Calculations on NbInO4 (space group No. 119) with AM05 yield a formation enthalpy of -2.3 eV atom⁻¹. With GGA-PBEsol, we obtain for MnTl12 (space group Im-3) an atomic volume of 27 A^3/atom. With DFT-LDA, we obtain for InB3N3P (space group No. 160) a harmonic mean of the directional hole effective masses of 0.383 m_e. Calculations on zinc-blende HgS (+3% biaxial strain in the (001) plane, other dimensions held) with GGA-PBEsol yield a frequency of the lowest Γ-point optical mode (negative values denote imaginary frequencies) of 139.4 cm⁻¹. Calculations on AlNiFeTi (space group No. 216) (+3% biaxial strain in the (001) plane) with WC yield a density of electronic states g(E) within roughly 0.2 eV on either side of the Fermi level of 0.750 states/eV per atom, a mean Fermi velocity ⟨v_F⟩ of 2.664 10⁵ m/s, a spin polarization ratio near the Fermi energy of 4.12 % and a largest on-site spin moment of 0.414 μ_B. Calculations on GaAuTe2 (space group No. 1) (+0.5% biaxial strain in the (001) plane) with DFT-LDA yield a theoretical E_gap of 0.3 eV. With r2SCAN-L, we obtain for Au3Sr2Ge (space group No. 166) (+1.5% biaxial strain in the (0001) plane) (remark: doubtful) an E(ε) − E(0) of 2.845 meV per atom. Calculations on PbRb2F2Cl2 (space group No. 139) (on the lattice of Cs2PbF2Cl2) with HSE06 hybrid DFT yield an average nearest-neighbor distance of 2.884 Å and a mean bond length between the Rb site and its 9 nearest neighbours of 3.491 Å. With PET-OMat-S (machine-learned potential), we obtain for AlAs (space group P42/mnm) (-1.2% uniaxial strain along [110]) an atomic volume of 25 A^3/atom. In the lab, unstrained AlAs (F-43m) shows a volume of 22.67 Å³/atom (diffraction). With GGA-PBEsol, we obtain for SnTl2ZnSb4 (space group No. 121) a formation enthalpy of 0.1 eV atom⁻¹. Calculations on Zn3AgKSO3 (space group No. 8) with r2SCAN meta-GGA (remark: doubtful) yield a harmonic mean of the directional hole effective masses of 0.743 m_e. With PET-OMat-S+D3(BJ) (machine-learned potential), we obtain for GaCl (space group No. 63) (+1.6% uniaxial strain along [001]) (remark: doubtful: it relaxed to a cell whose proportions differ from the given one's by over 8%) an atomic volume of 26 A^3/atom. With r2SCAN meta-GGA, we obtain for Pd2Pt4Mg2B (space group No. 139) a room-temperature resistivity of 14 uOhm cm. Calculations on RhMn2B2 (space group No. 65) (+3% shear strain between [010] and [001]) with vdW-DF-cx yield a density of electronic states g(E) within roughly 0.2 eV on either side of the Fermi level of 0.687 states/eV per atom, a spin polarization ratio near the Fermi energy of -11.57 % and a largest on-site spin moment of 2.548 μ_B. With GGA-PBEsol, we obtain for WScSr2S3O3 (space group No. 8) a shear modulus (VRH average) of 44.96 GPa, an E_Hill of 117.0 GPa, a Poisson's ratio (Hill) of 0.301, a polycrystalline longitudinal sound velocity of 5.503 km s⁻¹, an aggregate shear-wave velocity V_S of 2.937 km s⁻¹ and a Debye temperature derived from elastic moduli of 376.5 K. With r2SCAN meta-GGA, we obtain for MoNbSi (space group No. 189) an atomic volume of 15 A^3/atom.